Formula & Symmetry & System & Functional & Remark & Result & measured \\
\hline
Ti & Fm-3m & (110) surface, 5.7 Å film & r²SCAN & - & density of electronic states g(E) within roughly 0.2 eV on either side of the Fermi level 1.370 states/eV per atom & - \\
InAlCO & P3m1 & (11-20) surface, 5.1 Å film & PBE & - & density of electronic states g(E) within roughly 0.2 eV on either side of the Fermi level 0.332 states/eV per atom & - \\
In2AuSb3 & Imm2 & - & r²SCAN+rVV10 & - & density of electronic states g(E) within roughly 0.2 eV on either side of the Fermi level 0.409 states/eV per atom & - \\
trigonal SnSTe & P3m1, No. 156 & two-dimensional (2D) nanosheet, layer count 1 & r²SCAN+D3(BJ) & - & density of electronic states g(E) within roughly 0.2 eV on either side of the Fermi level 0.297 states/eV per atom & - \\
(10$\bar{1}$0) hexagonal TiCoSi surface & P$\bar{6}$2m, No. 189 & 15.5 Å thick layer & PBEsol & - & density of electronic states g(E) within roughly 0.2 eV on either side of the Fermi level 0.910 states/eV per atom & - \\
(1 1 0) tetragonal FeCu surface & P4/mmm, No. 123 & 8.7 Å thick layer & PBE & - & density of electronic states g(E) within roughly 0.2 eV on either side of the Fermi level 0.816 states/eV per atom; spin polarization near the Fermi level -69.14 %; largest single-site spin moment (m$_{max}$) 3.050 Bohr magnetons & - \\
rhombohedral CaGeSi & R3m, No. 160 & - & r²SCAN & - & density of electronic states g(E) within roughly 0.2 eV on either side of the Fermi level 0.155 states/eV per atom; average v$_F$ 4.173 10⁵ m/s & - \\
monoclinic NbWS$_4$ & Cm, No. 8 & two-dimensional (2D) nanosheet, 2-layer & LDA & - & density of electronic states g(E) within roughly 0.2 eV on either side of the Fermi level 0.497 states/eV per atom & - \\
(1 1 0) orthorhombic ZrTiGe$_2$Si$_2$ surface & F222, No. 22 & 4.4 Å thick layer & PBE & - & density of electronic states g(E) within roughly 0.2 eV on either side of the Fermi level 0.481 states/eV per atom & - \\
GaAl2 & Immm & - & PBE & - & density of electronic states g(E) within roughly 0.2 eV on either side of the Fermi level 0.400 states/eV per atom & - \\
(11$\bar{2}$0) hexagonal TaNbC$_2$ surface & P$\bar{6}$m2, No. 187 & 3.7 Å thick layer & PBEsol & - & density of electronic states g(E) within roughly 0.2 eV on either side of the Fermi level 0.304 states/eV per atom & - \\
Ru2Al3 & - & (001) film, about 7 Å thick & r²SCAN & doubtful & density of electronic states g(E) within roughly 0.2 eV on either side of the Fermi level 0.198 states/eV per atom & - \\
Fe3Ge & Pm-3m & - & LDA & - & density of electronic states g(E) within roughly 0.2 eV on either side of the Fermi level 0.837 states/eV per atom; average v$_F$ 2.777 10⁵ m/s; spin polarization near the Fermi level -31.25 %; largest single-site spin moment (m$_{max}$) 2.335 Bohr magnetons & ordered moment = 2.2 μB (for Fe, by magnetisation measurements) \\
tetragonal GaSb (gallium(III) antimonide) & I$\bar{4}$m2, No. 119 & - & LDA & - & density of electronic states g(E) within roughly 0.2 eV on either side of the Fermi level 0.375 states/eV per atom; average v$_F$ 12.43 10⁵ m/s & - \\
trigonal AgSb$_2$AlSe$_5$ & P3m1, No. 156 & two-dimensional (2D) nanosheet, 2-layer & rev-vdW-DF2 & - & density of electronic states g(E) within roughly 0.2 eV on either side of the Fermi level 0.220 states/eV per atom & - \\
(1 1 1) Cu3Au-type Cu$_3$Pt surface & - & 4.3 Å thick layer & PBE & doubtful & density of electronic states g(E) within roughly 0.2 eV on either side of the Fermi level 0.461 states/eV per atom & - \\